Computed values

Nb$_{3}$VSe$_{8}$ (space group P3m1), shear strain of +1.12% between the [0001] and [1-100] directions by PBE+D3(BJ) → calculated E$_{gap}$ 0.00 eV
Sn$_{2}$GeSiSe$_{8}$ (space group Cmm2) by PBE → DOS within ~0.4 eV of E$_{F}$ 0.559 states/eV per atom
Pb$_{2}$HfSnO$_{6}$ (space group P4/mmm) by SevenNet-0 (machine-learned potential) → minimum optical phonon frequency ω$_{min}$ at the Γ point (imaginary modes negative) -109.3 cm-1
GeSi2 (space group Cm), +0.8% uniaxial strain along [010] by GFN1-xTB (tight binding) (remark: doubtful: the gap is so narrow that the bands may be inverted) → effective mass of electrons 0.35 m_e
MoReS$_{2}$Se$_{2}$ (space group P-6m2) by optB88-vdW → DOS within ~0.2 eV of E$_{F}$ 0.389 states/eV per atom
GaB$_{6}$P$_{7}$ (space group R3m) by MACE-MPA-0 (machine-learned potential) → K$_{0}$ 131 GPa
Ga$_{3}$Al$_{3}$N$_{4}$P$_{2}$ (space group Cm) by PET-OMat-S (machine-learned potential) → volume 13.8 A^3/atom
BaPbHf$_{2}$O$_{6}$ (space group Cm) by PBEsol (remark: doubtful: it relaxed to a cell whose proportions differ from the given one's by over 8%) → harmonic average of the effective mass of holes over crystal directions 1.637 m_e
MnFePd$_{6}$ (space group Fm-3m), ε$_{biax}$ = -1.5% in the (001) plane by PBEsol → DOS within ~0.2 eV of E$_{F}$ 0.751 states/eV per atom, max. atomic spin moment m$_{s}$ 3.810 μ_B, elastic strain energy 4.358 meV per atom, average in-plane stress (tensile positive) -3.449 GPa
Ag$_{4}$OS (space group P-43m) by MACE-MPA-0 (machine-learned potential) (remark: without LO-TO splitting) → ω$_{max}$(Γ) 466 cm-1
ordered Ge$_{0.75}$Si$_{0.25}$ (space group R3m), shear strain of +3.6% between the [0001] and [11-20] directions by PET-OMat-S (machine-learned potential) → elastic strain energy 3.826 meV per atom, shear stress σ$_{s}$ 1.498 GPa
K$_{4}$Cr$_{2}$O$_{5}$ (space group C2/c) by r2SCAN → max. atomic spin moment m$_{s}$ 2.620 μ_B
sulvanite-type Cu$_{3}$TaSe$_{4}$, uniaxial strain ε = -1.5% along [111] by RPBE+U → volume 25.4 A^3/atom
YP (space group Fm-3m) by AM05 → K$_{0}$ 90 GPa
K$_{2}$TlScBr$_{6}$ (space group Fm-3m) by PBE → calculated lowest direct bandgap 2.980 eV
ordered MoS$_{1.5}$Te$_{0.5}$ (space group Imm2), uniaxial strain ε = +0.8% along [100] by PBE+D3(BJ) → maximum distance from S to its first-shell neighbors 2.422 Å, mean lateral strain ε$_{lat}$ -0.145 %
Tl$_{2}$InI$_{3}$ (space group Cmmm), external pressure of 1.5 GPa by MACE-MPA-0 (machine-learned potential) → volume 36.5 A^3/atom
ZnIn$_{2}$Se$_{4}$ (space group Aem2) by SevenNet-0+D3(BJ) (machine-learned potential) → Hill shear modulus 15.03 GPa, VRH-averaged elastic modulus E 39.42 GPa, max. Γ phonon freq. (computed cell) 206.6 cm-1, energy relative to the I-4 ordering 9.041 meV per atom, Poisson's ratio from the Hill-averaged bulk and shear moduli 0.312, aggregate compressional wave velocity V$_{P}$ 3.186 km s⁻¹
PtNi$_{3}$Si$_{4}$ (space group Pm) by r2SCAN → volume 12.7 A^3/atom
InBN$_{2}$ (space group P-4m2), uniaxial strain ε = +0.5% along [110] by PET-MAD-S 1.6 (machine-learned potential) (remark: without LO-TO splitting) → ω$_{max}$(Γ) 902 cm-1
ordered Ga$_{0.75}$Al$_{0.25}$As (space group Cm), ε$_{biax}$ = -1% in the (001) plane by MACE-MPA-0 (machine-learned potential) → minimum optical phonon frequency ω$_{min}$ at the Γ point (imaginary modes negative) 63.07 cm-1
CaTiO$_{3}$ (space group Pm-3m), lattice parameters set to SrTiO$_{3}$ values by revTPSS → K$_{0}$ 155 GPa; vs experiment: unstrained CaTiO3 (Pnma): bulk modulus 170 GPa (in situ X-ray diffraction equation of state)
ordered Hf$_{0.5}$Zr$_{0.5}$O$_{2}$ (space group Pc) by LDA → volume 10.9 A^3/atom
In2NSb (space group Cm), -3.6% uniaxial strain along [100] by PBE → elastic strain energy 8.235 meV per atom, longitudinal stress in uniaxial tension (+) or compression (−) -2.861 GPa
GaAl$_{2}$PAs$_{2}$ (space group I-4m2), ε$_{biax}$ = +2% in the (001) plane by PBE → volume 23.1 A^3/atom
PBr$_{3}$ (space group P6$_{3}$) by LDA → K$_{0}$ 24 GPa
ordered GaP$_{0.5}$Sb$_{0.5}$ (space group P3m1) by r2SCAN+D4 → calculated E$_{gap}$ 0.00 eV
Cr$_{2}$HfZrN$_{4}$ (space group Cmmm), ε$_{biax}$ = -4.5% in the (001) plane by PBE → net magnetic moment μ 0.68 μB per atom
Li2NiV2O7 (space group P21) by r2SCAN → net magnetic moment μ 0.17 μB per atom
rock-salt CdS (space group Fm-3m), rock-salt (B1) input geometry by HSE06 → calculated E$_{gap}$ 1.25 eV; vs experiment: CdS (P63mc): band gap 2.42 eV
LaBi$_{2}$Pb (space group P4/mmm) by BLYP → volume 35.0 A^3/atom
ordered Mg$_{0.5}$Zn$_{0.5}$Se (space group P6$_{3}$mc), +3.6% biaxial strain parallel to (0001), zero out-of-plane strain by LDA → average in-plane stress (tensile positive) 4.196 GPa